formula & space group & method & remark & result & experiment \\
\hline
cubic ruthenium monosilicide & F-43m & LDA & - & theoretical smallest valence-to-conduction band gap at the same k-point 0.482 eV & RuSi (P213): band gap = 0.26 eV (electrical transport) \\
Pt3Cu & P63/mmc & LDA & - & E_f -0.05 eV/atom & - \\
tetragonal LaRu2BGe2 & P4/mmm & HSE06 & doubtful: the average over energy may be far from the value at the Fermi level itself, and can even change the other way & density of states within about 0.2 eV of the Fermi energy 0.321 states/eV per atom & - \\
rhombohedral MgHg4S5 & R3m & PET-OMAD-S (machine-learned potential) & without LO-TO splitting & top zone-centre optical mode 349 cm⁻¹ & - \\
orthorhombic Sb2Ga3BP6 & Pmm2 & PBEsol & without LO-TO splitting & top zone-centre optical mode 622 cm⁻¹ & - \\
orthorhombic Li2ZnCl2Br2 & Cmmm & PBE0 & - & theoretical Eg 5.32 eV & - \\
tetragonal TiZn2Si & P4/mmm & r2SCAN & - & phonon-limited basal-plane resistivity at 300 K 7.156 μΩ cm; phonon-limited electrical resistivity ρc at 300 K 11.56 μΩ cm; λe-ph 0.175; electronic MFP λe (T = 300 K) 18.05 nm & - \\
rhombohedral RbBaSrTlI6 & R3 & optB88-vdW & - & mean atomic volume 50.8 A^3/atom & - \\